FeGaO₃ [P6₃/mmc], AFM ↑↓↑↓ by LDA+U => magnetic moment 0.0 μB/atom; vs experimental value: FeGaO3 (orthorhombic Pc2_1n, Pna21): saturation moment per atom = 0.09 μB (ceramic, 5 K, vibrating sample magnetometry)
Hf₈Ru₃Zn [P4/mmm] by BEEF-vdW => DOS within ~0.4 eV of EF 0.868 states/eV per atom
Zr₄W [I4/m] by r²SCAN => volume per atom 22 Å³ per atom
La2MnCo3P4 [P-4m2], on the lattice of La2MnIr3P4 by PBEsol => average nearest-neighbour interatomic distance 2.510 angstrom, mean radius of the first coordination shell around the cobalt site 2.364 angstrom
ordered Mg₀.₅Zn₀.₅GaAlO₄ [Imm2], under biaxial strain of -0.5% in the (001) plane by r²SCAN => median energy of optical transitions 11.98 eV, elastic strain energy 0.442 meV/atom, average in-plane normal stress (+ tensile, − compressive) -1.309 GPa
MgTa₂O₆ [P4₂/mnm], -4.5% biaxial strain in (001), no Poisson relaxation by HSE06 => computed band-gap energy 4.8 eV; vs experimental value: MgTa2O6 (P42/mnm): optical gap = 4.28 eV (at an unstated temperature, from the absorption edge in transmission, on a single crystal)
Sr₂FeCuP₂ [P-6m2] by r2SCAN+SOC (remark: not the ground state) => magnetic moment 0.5 μB/atom
Li₂GeCl₄ [I4/mmm] by r2SCAN+rVV10 => electron effective mass 0.23 mₑ